B3LYP gives cubic strontium titanate [Pm-3m, cubic] a B0 of 183 GPa. Experimentally, it has a bulk modulus of 177 GPa (cubic perovskite, 298 K).

r2SCAN0 gives AgTe [Pnma] a heat of formation of -0.2 eV atom⁻¹.

vdW-DF3-opt2 predicts that alpha-boron suboxide has a polycrystalline shear modulus G of 206 GPa, an isotropic modulus of elasticity E of 477 GPa, an orientation-averaged Poisson's ratio of 0.155, a c11 of 588 GPa, a c12 of 127 GPa and a c13 of 53.4 GPa. In the lab, it shows a shear modulus of 204 GPa and a Young's modulus of 459 GPa (ceramic, 298 K, with <1% B2O3, extrapolated to zero porosity).

vdW-DF3-opt2 gives YbB6 [Pm-3m] a heat of formation of -0.4 eV atom⁻¹.

LAK predicts that sillenite bismuth silicon oxide (on the r2SCAN structure) has a calculated Eg^dir of 3.33 eV.

PBE0 gives CoTa2O6 [P42/mnm] an average volume per atom of 11 Å3/atom. In the lab, CoTa2O6 (P42/mnm) shows a volume of 11.43 Å³/atom (diffraction).

LAK predicts that B1 lanthanum monosulfide has a B0 of 78 GPa. Measurements on LaS (Fm-3m) find a bulk modulus of 89 GPa.

PBEsol gives NaCl-type lutetium nitride a heat of formation of -1.9 eV atom⁻¹. In the lab, LuN (Fm-3m) shows a formation enthalpy of -72.2 kcal/mol (NaCl type).

BLYP predicts that Y3Ga5O12 [Ia-3d] (remark: of the electrons alone, at long wavelengths) has an index of refraction (n) of 2.03 and a linear birefringence of 0.000. As measured, it has a refractive index of 1.916 (at 1086.7 nm, minimum deviation).

r2SCAN0 gives bismuth zinc oxyborate [Pba2, orthorhombic] a unit cell dimension a of 10.777 angstrom, a b-axis length of 10.994 angstrom and a cell length c of 4.867 angstrom. Measurements on it find a = 10.823, b = 11.016, c = 4.884 Å (293 K, diffraction, on the paper's own axes).

r2SCAN+D3 gives Co2TiGa [Fm-3m, cubic] a spin magnetic moment μS on the cobalt atom of 1.14 μ_B.

HSE06 predicts that barium chromate(V) [R-3m, rhombohedral] has a heat of formation of -2.5 eV atom⁻¹.